Simulation summary

AlSb (space group F-43m), (110) surface, 4.4 Å film / r2SCAN meta-GGA / valence band maximum below the vacuum level 5.39 eV [measured: ionisation energy 5.22 eV ((110) face)]
ordered Hf0.5Ti0.5S0.5Se1.5 (space group P3m1, No. 156), neutral Ti self-interstitial, 24-atom supercell, referenced to the pure elements / r²SCAN+rVV10 (remark: doubtful: it includes the strain energy of another functional's geometry) / E_f -1.57 eV
ZnSiN2 (11-20) surface (space group P3m1, No. 156), film thickness 7.6 Å / PW91 (remark: doubtful: it includes the strain energy of another functional's geometry) / surface formation energy 1.11 J/m²
HfTiCN (space group P4mm, No. 99), Zr on the Hf site (next to 4 C and 2 N), dopant: Zr, 25% / DFT-LDA / average DOS within approximately ±0.4 eV of the Fermi level 0.269 states/eV per atom
cubic Laves phase Al2Y, neutral Al-site vacancy, Y-rich limit, 48-atom supercell / GGA-PBE / E_f 1.32 eV
AlCuSSe (space group Cm, No. 8), Sb on the Se site, -2.25% biaxial strain in the (11-20) plane (indexed on the ordered cell), 1 in 9 / GGA-PBEsol / computed largest energy gap near the Fermi level 0.328 eV / computed ε(lowest unoccupied) − ε(highest occupied) 0.000 eV
ordered InP0.4As0.6 (space group Cm, No. 8), neutral In-site vacancy (site 5 of 5), periodic cell with 30 atoms / GGA-PBEsol / mean outward displacement of first-shell atoms from the defect site -0.186 Å / maximum change in position of a host atom 0.317 Å
ordered Hf0.75Ti0.25O2 (space group Fmm2, No. 42), Ta on the Hf site (4-fold site), sublattice concentration 1/6 / PET-OMat-S+D3(BJ) (machine-learned potential) / substitutional energy 2.92 eV